DFT results

r²SCAN gives Sr2MnPt7P3 (I-4m2) a G-modulus of 57.9 GPa, an E of 154 GPa, a Poisson's coefficient ν of 0.33, a density of 12.4 g/cm^3, a bulk modulus (K) of 154 GPa and a universal anisotropy index A^U of 0.26. r2SCAN+rVV10 gives Tb10B2Br15 (P-1) a stiffness coefficient c24 of -0.1 GPa, a stiffness coefficient c25 of 1.5 GPa, a stiffness coefficient c26 of 2.5 GPa, a stiffness coefficient c34 of -3.6 GPa, a stiffness coefficient c35 of 1.0 GPa and a stiffness coefficient c36 of 3.1 GPa. r²SCAN gives Zr2Ru5Si2Sb (P4/mbm) a J_s of 0.022 T and a degree of spin polarisation at the Fermi energy of -5 %. r2SCAN+rVV10 predicts that TlSrNbS4 (P21/m, No. 11) has a m_h* along b of 0.57 m_e, a m*_h (12° off [10−1]) of 3.5 m_e and a hole effective mass at 20° from the normal to the bc plane of 7.9 m_e. r²SCAN predicts that Mg4RhPtIn2 (P-6m2, No. 187) has a bulk resistivity times mean free path along the axis where the product is largest of 17.5 ×10⁻¹⁶ Ω m². r2SCAN+rVV10 gives Ag5AuTe6 (C2/m) a mean Bader effective charge Q_B of Ag of 0.18 e, a mean Bader effective charge Q_B of Au of -0.20 e and a mean Bader effective charge Q_B of Te of -0.12 e. r²SCAN gives Lu2Mn12P7 (P-6, No. 174) a cell volume per atom of 13.7 Å³ per atom. r2SCAN+rVV10 gives RbTlAu2S2 (Amm2, No. 38) a m_h* along b of 0.59 m_e, an effective mass of holes in the a direction of 1.6 m_e and a hole effective mass along the c axis of 6.5 m_e. When LiInSe2 (Pna21) is measured, the Debye temperature is 265 K (calorimetric, adiabatic microcalorimetry from 2 K). r²SCAN predicts that lithium selenoindate (R-3m, No. 166) has a ratio of bulk to shear moduli (K/G) of 1.52, a longitudinal acoustic velocity of 3.97 km s⁻¹, a shear wave velocity of 2.35 km s⁻¹, a Debye velocity of 2.60 km s⁻¹, a Debye temperature (Θ_D) of 278 K and a minimum lattice thermal conductivity κ_min of 0.62 W/m-K. r²SCAN gives Tl2Zr3S6 (C2/m) a formation energy per atom of -1.49 eV/atom. r²SCAN predicts that CaYPdPt (Amm2, No. 38) has a shortest Pd–Pt bond length of 2.80 Å, a shortest Ca–Pt bond length of 2.96 Å and a shortest Y–Pt bond length of 2.96 Å. r²SCAN gives Sr2Pt5Ge4 (Fmmm, No. 69) a mean Bader effective charge Q_B of Sr of 1.47 e, a mean Bader effective charge Q_B of Pt of -0.85 e and a mean Bader effective charge Q_B of Ge of 0.33 e. r²SCAN gives Ag4SbSe5 (I4/m) an unscreened free-carrier plasma energy ħω_p of 3.72 eV, a minimum principal-axis bare plasma energy ħω_p,min of 3.09 eV, a lowest-energy plasmon of 15.68 eV, a solar absorptance α_s (opaque) of 47 %, a light transmittance τ_v of a 10 nm layer of 46 % and a spectral width of the indefinite-permittivity range of 0.00 eV. r2SCAN+rVV10 shifted to the HSE06 gap predicts that C10H14N2NiO6 (P21, No. 4) has a refractive index extrapolated to infinite wavelength of 1.62, an electronic contribution to the dielectric constant of 2.62, a n(589 nm) of 1.64, a long-wavelength birefringence of 0.110, a birefringence at a wavelength of 589 nm of 0.122 and a V-number of 37. r2SCAN+U predicts that Np2AmO6 (P-3m1, No. 164) has an ε_2 at 0.5 eV excluding the intraband (Drude) term of 6.8, an ε_2 at 0.75 eV excluding the intraband (Drude) term of 3.6, an ε_2 at 1 eV excluding the intraband (Drude) term of 2.7, an ε_2 at 1.25 eV excluding the intraband (Drude) term of 2.1, an ε_2 at 1.5 eV excluding the intraband (Drude) term of 1.5 and an ε_2 at 2 eV excluding the intraband (Drude) term of 2.8. r²SCAN gives Hf2NiSi3 (Fmmm) a L* of 76, a redness (a*) of 0.00, a CIE 1976 b* coordinate of -1 and a metric chroma C*_ab of 1.